PET-OMAD-S (machine-learned potential) predicts that 1:2 ordered perovskite Ta2MgBa3O9 (under an applied pressure of 9 GPa) has an atomic volume of 12.8 A^3/atom. Experimentally, Ta2MgBa3O9 (P-3m1) at ambient pressure has a volume of 13.65 Å³/atom (diffraction). HSE06 hybrid DFT gives Ta2Lu3N5O2 (space group I4/mmm) a calculated band gap of 1.24 eV. HSE06+D3 predicts that C7H6As2 (space group P21) has a calculated smallest valence-to-conduction band gap at the same k-point of 2.648 eV. DFT (PBEsol) predicts that InCuS2 (space group Aem2) (remark: doubtful: it relaxed to a cell whose proportions differ from the given one's by over 8%) has an atomic volume of 20.8 A^3/atom. Measurements on InCuS2 (I-42d) find a volume of 21.20 Å³/atom (diffraction).